Calculations on Mg3ZnGe2Si2O12 in #1 with SevenNet-l3i5+D3(BJ) (machine-learned potential) yield an atomic volume of 11 Å³/atom.
With SevenNet-l3i5 (machine-learned potential), we obtain for Cs2KMoBrCl5 in I4mm an atomic volume of 34 Å³/atom.
Calculations on AgSbSe in Pnma (+1.6% uniaxial strain along [001]) with SG4 yield an atomic volume of 28 Å³/atom.
With r2SCAN+D3(BJ), we obtain for Cu2Bi2ZrO4Se2 in I4/mmm an atomic volume of 15 Å³/atom.
Calculations on HfCl4 in P2/c with rVV10 yield an atomic volume of 27 Å³/atom. Measurements on HfCl4 (P2/c) find a volume of 27.35 Å³/atom (diffraction).
Calculations on Ti2Co4CuAg in P4/mmm (at 10 GPa) with PET-OMat-S (machine-learned potential) yield an atomic volume of 12 Å³/atom.
Calculations on BeAs2 in #15 (16 GPa) with TM yield an atomic volume of 16 Å³/atom.
Calculations on C6Cl4O2 in P21/c with HSE06+D3 yield an atomic volume of 18 Å³/atom. In the lab, it shows a volume of 17.01 Å³/atom (100 K, diffraction).
Calculations on IrSn2 in #225 (biaxial ε∥ = +1.6%, (001) plane) with PET-MAD-S 1.6 (machine-learned potential) yield an atomic volume of 22 Å³/atom. Measurements on unstrained IrSn2 (Fm-3m) find a volume of 21.22 Å³/atom (diffraction).
Calculations on Ag2CuSiSe4 in I-42m with SevenNet-0 (machine-learned potential) yield an atomic volume of 24 Å³/atom.
Calculations on BaSrZr2O6 in #44 (-2% uniaxial strain parallel to [100]) with DFT (PBEsol) yield an atomic volume of 14 Å³/atom.
With DFT (PBEsol), we obtain for In3AlSb4 in #15 an atomic volume of 26 Å³/atom.